DFT results

At the r2SCAN meta-GGA level, Sr substituting for Gd in GdNiO3 (R-3c) (1 in 8) (remark: doubtful) shows a density of states N(E) averaged over approximately EF ± 0.4 eV of 0.104 states/eV per atom, a near-EF spin polarization of 91.11 % and a total spin magnetic moment of the cell of 56 μB.

According to DFT-LDA, a thin film exposing the (10-10) face of Cr2Ti (about 8 Å thick, with Fe for the outermost Cr) has a calculated energy gap of 0.00 eV.

At the HSE06 hybrid DFT level, Be8Hf3Zr (Fmmm) shows a density of states N(E) averaged over approximately EF ± 0.4 eV of 0.441 states/eV per atom and an alloy formation enthalpy from the P6/mmm parent compounds Be2Hf and Be2Zr of 0.330 meV atom⁻¹.

At the DFT (PBEsol) level, the MoNbW4 (010) surface (Amm2) (9.5 Å film) (remark: doubtful: the cells may differ in a second way, such as a distortion that only some of them made, so their differences needn't come from the stated change) shows a vacuum work function of 4.32 eV.

At the PET-MAD-S 1.6 (machine-learned potential) level, the CdSe4TeZn4 (11-20) surface (R3m) (4.1 Å film) shows a surface energy γ of 0.28 J/m².

At the DFT (PBEsol) level, AlAs4In3 (Pm) shows a unit-cell parameter a of 8.465 angstrom, a b of 4.232 angstrom and a cell length c of 11.94 angstrom.

At the HSE06 hybrid DFT level, the Cd4HgS3Se2 (010) surface (R3m) (4.2 Å film) shows a calculated minimum direct band gap of 2.719 eV.

According to HSE06 hybrid DFT, Sn_Ge in tetragonal GeO2 (1 in 8) has a unit-cell parameter a of 4.459 angstrom, a cell length c of 2.902 angstrom, a mean distance between the dopant and its 6 nearest neighbours of 2.009 angstrom and a per-atom volume change ΔV/V0 of 3.731 %.

At the HSE03 level, Pd_Ru in CoCu2Ru (P4/mmm) (1 in 9) (remark: doubtful) shows a total spin magnetic moment of the cell of 30 μB.

According to DFT (PBEsol), the AuTi2 (001) surface (I4/mmm) (5.6 Å film) has a surface energy γ of 2.89 J/m².

At the PBEsol+DMFT level, Hf_Zr in AgF11FeZr2 (C2/m) (1 in 4) shows a largest long-lived d-shell local moment in the paramagnetic state of 3.923 μB and a largest equal-time local magnetic moment of any d shell of 3.933 μB.

According to HSE06 hybrid DFT, the CdO6Sr2Te (010) surface (C2/m) (5.7 Å film) has a calculated energy gap of 2.68 eV. Experimentally, bulk CdO6Sr2Te (P21/c) has a band gap of 3.8 eV (powder, diffuse reflectance).

At the DFT (PBEsol) level, Cu_Zn in Mg2S2SeZn (Cmc2_1) (1 in 8) shows a total spin magnetic moment of the cell of 1 μB and a largest local spin magnetic moment μ_spin of 0.338 μB.

At the HISS level, NbRu6Ta2Ti3 (P-3m1) shows a density of states N(E) averaged over approximately EF ± 0.4 eV of 0.499 states/eV per atom.

At the r2SCAN meta-GGA level, AlAs8Bi2Ga5In4 (C2) shows a crystallographic density Dx of 5.738 g/cm^3, a mean nearest-neighbor separation of 2.547 angstrom, a unit-cell parameter a of 5.977 angstrom, a b of 30.02 angstrom, a cell length c of 5.974 angstrom and an angle between the a and c axes of the conventional cell of 90.04 degrees.

At the DFT-LDA level, the Ag4AuIn (100) surface (Cmmm) (6.1 Å film) shows a vacuum work function of 4.79 eV.